When CuAuSb [P4/nmm] is calculated with LDA, the formation energy is 0.16 eV per atom.
Measurements on MoP (P-6m2) find a volume of 14.35 Å³/atom (diffraction). When molybdenum phosphide [P63/mmc] (starting from the P63/mmc structure) is calculated with PET-OMAD-S (machine-learned potential), the cell volume per atom is 14.1 Å^3/atom.
When vacancy-ordered double perovskite cesium hexabromostannate [Fm-3m] is calculated with PBE, the theoretical VBM–CBM gap is 1.21 eV.
We ran PBE on MgCdSe2 [P3m1] ((11-20) plane strained biaxially by +1.5%, remaining dimensions unchanged) and found that its energy relative to the unstrained structure is 3.521 meV atom⁻¹ and its avg. in-plane stress (+ = tension) is 1.435 GPa.
In experiments on Mg2Ge (Fm-3m), the bulk modulus is 54.6 GPa (single crystal, from measured single-crystal elastic constants). When antifluorite magnesium germanide is calculated with PBEsol, the incompressibility is 53 GPa.
We ran PBEsol on Ga2NAs [P-4m2] (+2.25% shear strain between [100] and [001]) (remark: without LO-TO splitting) and found that its ω_max(Γ) is 454 cm-1.
We ran LDA on PtCo6CuAl8 [Pmmm] and found that its theoretical VBM–CBM gap is 0.00 eV.
When Cu2AlGaO4 [P-3m1] is calculated with PBEsol (remark: doubtful), the orientationally averaged effective hole mass (harmonic average) is 3.927 m_0.
We ran PBE on a nanosheet of HfSeTe (+3.6% equibiaxial in-plane strain) (remark: doubtful: the gap is so narrow that the bands may be crossed or inverted) and found that its theoretical minimum vertical band gap is 0.217 eV.
We ran PBEsol on TiHfO4 [Cmmm] (constrained to the SnHfO4 lattice) (remark: without LO-TO splitting) and found that its ω_max(Γ) is 707 cm-1.
We ran LDA on Au2AlGaSSe3 [P3m1] (on the lattice of In2AlGaSSe3) and found that its theoretical VBM–CBM gap is 0.00 eV.
We ran r2SCAN on Mg6VO8 [I4/mmm] and found that its magnetic moment is 0.07 μB/atom.
When Ru5Ni3 [Pmm2] ((001) biaxial strain, ε = -3.6%) is calculated with PBEsol, the density of states within about 0.2 eV of the Fermi energy is 1.131 states/eV per atom, the energy relative to the unstrained structure is 57.11 meV atom⁻¹ and the avg. in-plane stress (+ = tension) is -21.23 GPa.
We ran r2SCAN on Y2NiSiS6 [P4/mmm] and found that its density of states within about 0.2 eV of the Fermi energy is 0.320 states/eV per atom.
When ZnHfSb2 [R3m] is calculated with PET-OMAD-S (machine-learned potential) (remark: without LO-TO splitting), the ω_max(Γ) is 186 cm-1.
When ZrNb2 [Fmmm] is calculated with PET-OMAD-S (machine-learned potential), the formation energy is 0.06 eV per atom.
When Cd2HgZnSe4 [P3m1] is calculated with SevenNet-0 (machine-learned potential), the isotropic shear modulus μ (Hill approximation) is 13.31 GPa, the Young's modulus E in the Hill approximation is 36.37 GPa, the elastic stiffness c11 is 62.96 GPa, the elastic stiffness c12 is 38.58 GPa, the elastic stiffness c13 is 32.18 GPa and the elastic stiffness c33 is 77.15 GPa.
Experimentally, unstrained TiO2 (rutile, P42/mnm) has a band gap of 3.0 eV (direct). When rutile (titanium dioxide) ([110], [001] shear strain component = +5.4%) is calculated with GFN1-xTB (tight binding), the theoretical VBM–CBM gap is 1.45 eV.
We ran PBEsol on wurtzite cadmium selenide ((0001) biaxial strain, ε = -0.75%) and found that its min. optical phonon freq. at Γ (imag. as negative) is 32.41 cm-1.
We ran LDA on CuAu-I-type MnIr and found that its density of states within about 0.4 eV of the Fermi energy is 1.052 states/eV per atom and its largest on-site spin moment is 1.985 μB.
When Mo3WS8 [Imm2] ((010) biaxial strain, ε = +1%) is calculated with optB88-vdW, the theoretical minimum vertical band gap is 1.323 eV.
In the lab, InSb (F-43m) shows a highest zone-centre phonon of 180 cm⁻¹ (zinc blende, Raman spectroscopy). When indium antimonide is calculated with PBE (remark: without LO-TO splitting), the ω_max(Γ) is 166 cm-1.
When Co2AgCu [P2/m] (+2.25% biaxial strain in the (001) plane, other dimensions held) is calculated with PET-OMat-S (machine-learned potential), the energy relative to the unstrained structure is 14.28 meV atom⁻¹ and the avg. in-plane stress (+ = tension) is 7.295 GPa.
When Fe3PtNi3 [R3m] ((0001) biaxial strain, ε = -2.4%) is calculated with LDA, the density of states within about 0.2 eV of the Fermi energy is 0.921 states/eV per atom, the spin polarisation of the electronic states near the Fermi level is -57.50 % and the largest on-site spin moment is 2.666 μB.
We ran PBE+D3(BJ) on LuCuSSe [I41md] and found that its theoretical VBM–CBM gap is 0.86 eV.
When SnGe2 [P-6m2] is calculated with AM05, the formation energy is 0.06 eV per atom.
We ran SCAN on ZrTi6N7 [C2/m] and found that its density of states within about 0.4 eV of the Fermi energy is 0.403 states/eV per atom.
When NaBaZrBiO6 [P4/nmm] (ε = -1.5% along [110], all other strain components zero) is calculated with r2SCAN (remark: doubtful), the orientationally averaged effective hole mass (harmonic average) is 1.423 m_0.
When MgCdSn2O4 [Pm] (at 8 GPa) is calculated with r2SCAN+D3(BJ), the theoretical minimum vertical band gap is 1.245 eV.
We ran PBE on MgZnO2 [P3m1] ((0001) biaxial strain, ε = +0.8%) and found that its a-axis length is 3.322 Å, its lattice parameter c is 15.52 Å, its calculated density is 4.089 g/cc, its average nearest-neighbor distance is 2.002 Å, its shortest bond length from Zn to its first coordination sphere is 2.005 Å and its longest Zn bond length in the first coordination shell is 2.025 Å.
When InGa2AlO6 [R3] is calculated with PBE, the electron effective mass is 0.25 m_0.
We ran PBEsol on CsNO [Amm2] (remark: without LO-TO splitting) and found that its ω_max(Γ) is 1469 cm-1.